zinc blende CuCl (space group F$\bar{4}$3m, no. 216) by optB88-vdW → formation energy -0.57 eV per atom [expt.: formation enthalpy = -31.4 kcal/mol, or -0.681 eV/atom (298 K)]
B6O (space group R-3m) by DFT-r2SCAN → elastic constant C33 482 GPa, elastic constant C44 188 GPa, elastic constant C66 245 GPa
rutile MgF2 (space group P42/mnm) by DFT-r2SCAN (remark: without LO-TO splitting) → highest zone-center phonon frequency 517 cm⁻¹ [expt.: highest zone-centre phonon = 515 cm⁻¹ (polarized Raman scattering at room temperature)]
tetragonal Pb$_3$O$_4$ (space group P4$_2$/mbc, no. 135), on the r2SCAN structure by DD-RSH-CAM with spin-orbit coupling → computed least direct gap 2.71 eV
dolomite CaMg(CO$_3$)$_2$ by DFT-PBEsol → static dielectric constant 7.9 [expt.: static permittivity = 6.8 (dolomite, at GHz frequency)]
orthorhombic La$_3$CuO$_2$S$_3$ (space group Pnma, no. 62) by DFT-r2SCAN → volume 19.3 Å³ per atom [expt.: volume = 19.20 Å³/atom (diffraction)]
post-perovskite CaIrO$_3$ by B3LYP → computed least direct gap 1.76 eV
tetragonal PtS by DFT-HSE06 → computed least direct gap 1.82 eV [expt.: band gap = 0.64 eV (tetragonal, B17, polycrystal, thermal gap, p-type)]
monoclinic Cu$_2$GeS$_3$ (space group Cc, no. 9) by DFT-HSE06 → formation energy -0.43 eV per atom [expt.: formation enthalpy = -213.7 kJ/mol (298 K, EMF)]
epsilon-TeI$_4$ by MS2 → lattice constant a 17.446 Å, lattice constant c 12.075 Å [expt.: a = 16.12, c = 11.2 Å (tetragonal, X-ray diffraction)]
K2Cd(CN)4 (space group Fd-3m) by DFT-r2SCAN → volume 24.2 Å³ per atom [expt.: volume = 24.06 Å³/atom (diffraction)]
Zr2Ag (space group I4/mmm) by revTPSS → lattice constant a 3.232 Å, lattice constant c 11.949 Å [expt.: a = 3.253 Å (C11b)]